HSE predicts that Y2O2(O2) (space group C2/m, monoclinic) has a calculated least direct gap of 5.91 eV.
r2SCAN+rVV10 predicts that BiSb2Te (space group R3m, rhombohedral) has a bulk modulus of 58 GPa.
Boltzmann equation in r2SCAN, with Ge's mass set to 118.7 gives GeO2 (space group Pbca, orthorhombic) (temperature: 300, mass of: Ge, mass: 118.7) a mean lattice thermal conductivity at 300 K by the Boltzmann equation in r2SCAN, with one element's mass changed of 20.00 W/(m K), a lattice thermal conductivity in its best direction at 300 K by the Boltzmann equation in r2SCAN, with one element's mass changed of 20.18 W/(m K), a lattice thermal conductivity in its worst direction at 300 K by the Boltzmann equation in r2SCAN, with one element's mass changed of 19.70 W/(m K), a ratio of the best direction's lattice thermal conductivity to the worst's at 300 K by the Boltzmann equation in r2SCAN, with one element's mass changed of 1.02, a mean lattice thermal conductivity with one isotope of each element at 300 K by the Boltzmann equation in r2SCAN, with one element's mass changed of 20.98 W/(m K) and a mean width of the phonons, as a share of their frequency, at 300 K by the Boltzmann equation in r2SCAN, with one element's mass changed of 0.93 %.
r²SCAN gives the (100) surface of gamma-Mg2GeO4 a surface energy of 1.66 J/m².
r²SCAN gives InAlO3 (space group R3c) a formation energy of -2.53 eV per atom.
HSE predicts that In2GeS (space group Pna21, orthorhombic) has a calculated least direct gap of 0.71 eV, a density of 4.98 g/cm³ and an energy above competing phases of 41 meV/atom.
r²SCAN gives GdScS3 (space group Pnma, orthorhombic) (remark: the magnetic order is undecided) a largest atomic moment of 6.97 μB, a magnetisation of 0.00 T and a lead of parallel spins over the best other order of -1 meV per magnetic atom.
MPB, on r2SCAN with the gap of HSE06 predicts that Sn3Ge5Si2O20 (space group P2, monoclinic) has a shortest wavelength at which a waveguide's dispersion is anomalous of 559 nm.
r2SCAN+rVV10 gives CuHg2GaTe4 (space group P-42m, tetragonal) a net magnetic moment of 0.00 μB per atom.
r²SCAN predicts that Ba4Zn3Ga5 (space group P-6m2) has a formation energy of -0.43 eV per atom.
HSE predicts that HgIn2Se4 (space group P-42m, tetragonal) has a calculated least direct gap of 1.51 eV. In experiments on HgIn2Se4 (I-4), the band gap is 1.58 eV (experimental column of Table 2).
Boltzmann equation in r2SCAN predicts that Cu3GaAl2O6 (space group P-3m1, trigonal) (temperature: 300) has a mean lattice thermal conductivity at 300 K by the Boltzmann equation in r2SCAN of 42.03 W/(m K), a lattice thermal conductivity in r2SCAN at 300 K in the worst direction of 37.5 W/(m K), a ratio of the best direction's lattice thermal conductivity to the worst's at 300 K by the Boltzmann equation in r2SCAN of 1.36, a mean width of the phonons, as a share of their frequency, at 300 K by the Boltzmann equation in r2SCAN of 1.38 % and a share of the lattice thermal conductivity that is tunnelling between modes at 300 K by the Boltzmann equation in r2SCAN of 0.99 %.
HSE predicts that LaAc3Al4O12 (space group P4/mmm, tetragonal) has a calculated band gap with spin-orbit coupling of 5.27 eV, a density of 8.26 g/cm³ and an energy above competing phases of 6 meV/atom.
Boltzmann equation in r2SCAN+U predicts that FeSc(BO3)2 (space group R-3, rhombohedral) (temperature: 300, grain: 20) has a mean width of the phonons, as a share of their frequency, at 300 K by the Boltzmann equation in r2SCAN+U of 1.10 % and a share of the lattice thermal conductivity that is tunnelling between modes at 300 K by the Boltzmann equation in r2SCAN+U of 2.00 %.
r2SCAN+rVV10 gives NaBi2 (space group Cmcm, orthorhombic) (no spin) a formation energy of -0.19 eV per atom.
r²SCAN gives the (101) surface of Nb2Ni (space group I4/mcm, tetragonal) (no spin) a surface energy of 2.64 J/m².